First-principles data

In₃Ga₃AlAs₇ (R3m) was studied in r²SCAN, where its calculated direct gap Eg,dir equals 0.368 eV.
Within PBEsol, HgSb2S2Cl2 (C2/m) (on the lattice of HgSb2Se2Cl2) is found to have a calculated direct gap Eg,dir of 1.034 eV.
ScSnIO₆ (P312) (+1.2% biaxial strain in the (0001) plane) was studied in HISS, where its calculated direct gap Eg,dir equals 2.643 eV.
Within LAK, CsPbSb (P6₃mc) is found to have a calculated direct gap Eg,dir of 0.725 eV.
Within DD-PBE0+SOC, BeCdSi₂P₄ (I4̄) is found to have a calculated direct gap Eg,dir of 1.954 eV.
scheelite ZrGeO₄ (+0.75% biaxial strain in the (001) plane) was studied in TASK, where its calculated direct gap Eg,dir equals 5.356 eV.
Cs2Li3I5 (C2/m) (at 6 GPa) was studied in HSE06, where its calculated direct gap Eg,dir equals 4.970 eV.
KSrHgBi (F4̄3m) was studied in DD-PBE0, where its calculated direct gap Eg,dir equals 0.906 eV.
Ge5SSe2Te2 (R3m) (-1% biaxial strain in the (0001) plane) was studied in TPSS (remark: doubtful: the gap is so narrow that the bands may be crossed or inverted), where its calculated direct gap Eg,dir equals 0.668 eV.
Within HISS+SOC, BaHOCl (P6₃mc) is found to have a calculated direct gap Eg,dir of 7.142 eV.
ordered Ge₀.₇₅Si₀.₂₅ (R3m) (+2% biaxial strain in the (0001) plane, other dimensions held) was studied in evGW0@r²SCAN, where its calculated direct gap Eg,dir equals 0.752 eV.
RbCdIrBr₄Cl₂ (C2) (+3.6% biaxial strain in the (100) plane) was studied in LDA, where its calculated direct gap Eg,dir equals 1.724 eV.
ScGe2GaSeS4 (Cm) (on the lattice of ScGe2SbSeS4) was studied in evGW0@r²SCAN, where its calculated direct gap Eg,dir equals 1.572 eV.
Mg₂V₂O₇ (C2/m) (-1% biaxial strain in the (100) plane) was studied in HSE06, where its calculated direct gap Eg,dir equals 4.293 eV.
Within MN12-SX, MgCd2S3 (Immm) is found to have a calculated direct gap Eg,dir of 1.995 eV.
Within HSE06, WO₃ (Pbcm) (+1.5% uniaxial strain along [100], other dimensions held) is found to have a calculated direct gap Eg,dir of 2.678 eV. As measured, unstrained WO3 (P21/c) has a smallest direct gap of 3.5 eV (direct optical gap, photoelectrochemical).
Within LC-ωPBE, YScAlN₃ (P3m1) (+2.4% uniaxial strain along [1-100], other dimensions held) is found to have a calculated direct gap Eg,dir of 7.736 eV.
Zn₂Cd₃Se₂Te₃ (Imm2) (at 2 GPa) was studied in HSE06, where its calculated direct gap Eg,dir equals 1.595 eV.
ScCuO2 (P-421m) was studied in PBEsol, where its calculated direct gap Eg,dir equals 0.797 eV. When ScCuO2 (3-layer polytype, R-3m) is measured, the optical gap is 3.88 eV (powder, UV-vis absorption spectra).
Cs2K3NaH4F2 (C2) was studied in r²SCAN+D4, where its calculated direct gap Eg,dir equals 3.640 eV.
Within DD-r²SCANH+SOC, Li₃Tl₂Br₅ (C2/m) is found to have a calculated direct gap Eg,dir of 5.030 eV.
Within HSE06+D3, Ar (P6₃/mmc) (at 3 GPa) is found to have a calculated direct gap Eg,dir of 10.74 eV. Measurements on Ar (Fm-3m) at ambient pressure find a band gap of 14.16 eV (limit of the j=3/2 exciton series).
AgScSe₂ (R3̄m) was studied in HSE06, where its calculated direct gap Eg,dir equals 2.222 eV.
YNbO₄ (P2/c) (+1.2% uniaxial strain along [100]) was studied in HISS, where its calculated direct gap Eg,dir equals 6.293 eV, its strain energy equals 1.433 meV per atom and its uniaxial stress (+ tensile, − compressive) equals 3.200 GPa. When unstrained YNbO4 (C2/c) is measured, the band gap is 4.1 eV (powder, absorption edge and luminescence excitation).
Within evGW0@r²SCAN, InGa₂P₂As (I4̄m2) (at 1.5 GPa) is found to have a calculated direct gap Eg,dir of 1.849 eV.
Mg2Al2Se5 (P-3m1) was studied in HSE12s, where its calculated direct gap Eg,dir equals 2.263 eV.
VNO (I4₁md) (on the lattice of NbNO) was studied in HSE06, where its calculated direct gap Eg,dir equals 1.728 eV.
Mg₂Cd₅STe₆ (R3m) (-1.2% biaxial strain in the (0001) plane) was studied in HSE06, where its calculated direct gap Eg,dir equals 1.256 eV, its strain energy equals 2.203 meV per atom and its average in-plane stress (tensile positive) equals -0.891 GPa.
Within PBEsol0, Pb₂Sn₂SeTe₃ (R3m) (+1% biaxial strain in the (0001) plane, other dimensions held) is found to have a calculated direct gap Eg,dir of 1.100 eV, a strain energy of 2.080 meV per atom and an average in-plane stress (tensile positive) of 1.030 GPa.
HfTa₂WO₁₀ (P4mm) (+1.8% shear strain between [110] and [001]) was studied in DD-RSH-CAM, where its calculated direct gap Eg,dir equals 4.535 eV.
Within PBEsol, LiSr4B3N6 (Im-3m) is found to have a calculated direct gap Eg,dir of 2.980 eV.
MgCdZn₄O₆ (P3m1) was studied in DD-r²SCANH, where its calculated direct gap Eg,dir equals 2.528 eV.